Task: estimate the MACE-MPA-0 (machine-learned potential) result for TiIr2Al [Fm-3m] (remark: doubtful: the cell is unstable against strain in DFT).
Answer: single-crystal elastic constant C11 232.3 GPa, single-crystal elastic constant C12 268.6 GPa and single-crystal elastic constant C44 118.4 GPa

Task: estimate the PET-OMat-S (machine-learned potential) result for InSbSe2 [R-3m].
Answer: V/N 28.1 Å³ per atom

Task: estimate the AM05 result for ScInGaAlAs4 [Pm, No. 6] (at p = 2 GPa).
Answer: electron band mass 0.11 mₑ

Task: estimate the HISS result for B2 iron monoaluminide (uniaxial strain ε = +1% along [110]) (remark: doubtful: the cells may be in different spin or electronic states, so their differences needn't come from the stated change).
Answer: DOS within ~0.2 eV of EF 0.490 states/eV per atom, spin polarization P close to the Fermi level -51.66 % and maximum spin magnetic moment on a single atom 2.195 Bohr magnetons
Experimentally, unstrained FeAl (Pm-3m) has an ordered moment of 0 μB (for Fe).

Q: What does AM05 give for Cs2SrTe2 [Ibam]?
A: The theoretical minimum direct band gap is 2.382 eV.

Q: What does DFT (r2SCAN) give for SnGe5Pb2 [Pmm2] (-2.25% uniaxial strain along [001])?
A: The longest Pb bond length in the first coordination shell is 2.848 Å and the average transverse strain is 0.746 %.

Q: What does r2SCAN+D3(BJ) give for beta-oxygen [R-3m, No. 166] (at p = 1.5 GPa)?
A: The maximum spin magnetic moment on a single atom is 0.833 Bohr magnetons.

Task: estimate the WC result for CaHF [P4222].
Answer: threshold energy for strong absorption (10 per micrometer) 3.689 eV, reflectance at 589 nm 8.728 %, RI at 589 nm 1.839, extinction coefficient κ (λ = 589 nm) 0.000, RI at 193 nm 1.668 and extinction coefficient κ (λ = 193 nm) 1.051

Task: estimate the MS-B86bl result for B1 cadmium(II) telluride.
Answer: DOS within ~0.2 eV of EF 0.463 states/eV per atom and mean magnitude of the group velocity on the Fermi surface 5.602 10⁵ m/s

Q: What does PET-OMat-S (machine-learned potential) give for LaPdCuCd [R3m, No. 160]?
A: The enthalpy of formation is -0.45 eV per atom.

Q: What does PET-OMat-S (machine-learned potential) give for ZrAg3S4 [P-43m, No. 215]?
A: The bulk modulus B is 20 GPa.

Q: What does BEEF-vdW give for Ti3ReSe8 [P-3m1, No. 164]?
A: The net magnetic moment μ is 0.07 μB per atom.